Calculated properties

According to HSE06@PBE, the (110) surface of Ta2O5 [Cmmm] (3.7 Å film) has a calculated band-gap energy of 4.7 eV. As measured, bulk Ta2O5 (phase not stated) has a band gap of 3.9 eV.
At the GGA-PBE level, an orthorhombic NiPtSi<sub>2</sub>(100) slab [Pmn2<sub>1</sub>, #31] (7.0 Å thick film) shows a calculated band-gap energy of 0.0 eV.
At the rSCAN level, monoclinic Ir<sub>3</sub>O<sub>8</sub>W [P2/m, #10] shows a calculated band-gap energy of 0.0 eV.
According to HSE, a (11-20) film of SrMg2CO (about 8 Å thick (on the ordered crystal's own axes), with Pb for the outermost Sr) has a calculated band-gap energy of 1.1 eV.
At the GGA-PBEsol level, a trigonal Cd<sub>3</sub>SSe<sub>2</sub>(11-20) slab [P-3m1, #164] (5.9 Å thick film) shows a calculated band-gap energy of 0.0 eV.
According to LDA (VWN), hexagonal PtRu [P-6m2, #187] has a calculated band-gap energy of 0.0 eV.
According to GGA-PBEsol, monoclinic ordered ZnSi<sub>0.5</sub>Ge<sub>0.5</sub>N<sub>2</sub> [Pc, #7] has a calculated band-gap energy of 2.6 eV.
At the GLLB-SC level, the (100) surface of Ga3As2Sb [C2] (18.5 Å film) shows a calculated band-gap energy of 1.2 eV.
According to GGA-PBEsol, trigonal Mg<sub>3</sub>STe<sub>2</sub> [P-3m1, #164] has a calculated band-gap energy of 0.4 eV.
At the AM05 level, orthorhombic O<sub>2</sub>Ti [Pnma, #62] shows a calculated band-gap energy of 2.9 eV. As measured, O2Ti (anatase, I41/amd) has a band gap of 3.14 eV (powder, single-beam photoacoustic spectroscopy).
At the HSE06@PBE level, hexagonal BGa<sub>3</sub>In<sub>2</sub>N<sub>6</sub> [P-6, #174] shows a calculated band-gap energy of 2.0 eV.
According to r²SCAN, a two-dimensional crystal of monoclinic BiSb<sub>3</sub>Se<sub>2</sub>Te<sub>4</sub> [Cm, #8] (2 layers thick) has a calculated band-gap energy of 0.6 eV.